DFT results

SiO2 in P1, Sb on the Si site (Sb(Si)) (site 1 of 4), 1 in every 16 substituted; DD-r2SCANH; computed energy gap between occupied and unoccupied states: 5.579 eV; net spin magnetic moment per cell: 1 Bohr magnetons; maximum atom-resolved spin moment: 0.372 Bohr magnetons
Ga3Al5As8 in Cm, Pb on the Al site (Pb(Al)) (site 3 of 4), 1 in every 20 substituted; HSE; computed widest band gap in the vicinity of the Fermi level: 1.430 eV; computed energy gap between occupied and unoccupied states: 0.000 eV
Hf4Pt3Au in Pm, Hg substituting for Au, 1 in 4; LDA; mean density of states in a window of roughly ±0.4 eV centred on E_F: 0.671 states/eV per atom
Ti3Cu2Al in P4/mmm, Pt on the Cu site (Pt(Cu)), 1 in every 8 substituted; OFR2; mean density of states in a window of roughly ±0.4 eV centred on E_F: 1.052 states/eV per atom
LiIr2AgO6 in R3, neutral Li vacancy (V(Li)), 40-atom cell, chemical potentials of the pure elements; r2SCAN-L (remark: doubtful: it includes the strain energy of another functional's geometry); defect formation energy: 3.80 eV
Mg14MnBi in P-6m2, neutral Mn on the Mg site (Mn(Mg)) (next to 10 Mg and 2 Mn), 32 atoms per supercell; r²SCAN (remark: doubtful); net spin magnetic moment per cell: 11.42 Bohr magnetons
Cs3CoH6(110) surface in Fm-3m, 9.3 Å thick film; SevenNet-0+D3(BJ) (machine-learned potential); specific surface energy: 0.29 J/m²
PtB(100) surface in I4/mmm, 3.8 Å thick film; LDA; vacuum work function: 5.26 eV
ScPd5In4 in P4/mmm, neutral O interstitial, 40-atom cell; GGA-PBEsol; mean density of states in a window of roughly ±0.4 eV centred on E_F: 0.385 states/eV per atom
Mo2Se3Te in P-6m2, Br on the Te site (Br(Te)), 1 in every 6 substituted; HSE06+D3(BJ); computed widest band gap in the vicinity of the Fermi level: 0.820 eV; computed energy gap between occupied and unoccupied states: 0.000 eV; maximum atom-resolved spin moment: 0.184 Bohr magnetons [experiment: Mo2Se3Te (alloy, P63/mmc): optical gap = 1.42 eV (1 layer, photoluminescence peak)]
TiPd4 in I4/m; r²SCAN; mean density of states in a window of roughly ±0.4 eV centred on E_F: 0.819 states/eV per atom
Mo2GaC, slab model of the (10-10) surface, about 8 Å thick, with tin in place of the outermost gallium; GGA-PBEsol; ⟨d_NN⟩: 2.233 Å; z_max − z_min of the atomic positions: 7.297 Å; distance from a substituent to the closest unsubstituted atom of the slab: 2.888 Å